Calculated properties

In the lab, NaSnN (P63mc) shows a volume of 17.44 Å³/atom (220 K, diffraction). With HSEsol, we obtain for the sodium tin nitride NaSnN (P63mc, No. 186) a cell volume per atom of 17.0 Å3/atom.

Calculations on the silver manganese fluoride AgMnF3 (R-3c, No. 167) (start: HSE06) with DFT (HSE06) yield an E_g (HSE06 starting point for G₀W₀) of 2.80 eV.